Simulation summary

Calculations on NbMoCdC (P$\bar{3}$m1, trigonal) with r2SCAN yield a cell volume per atom of 15.2 Å³ per atom.
With CHGNet 0.3.0 (machine-learned potential), we obtain for tetragonal tungsten monoboride (+3% strain applied along the [100] axis) a cell volume per atom of 10.6 Å³ per atom. As measured, unstrained WB (I41/amd) has a volume of 10.27 Å³/atom (diffraction).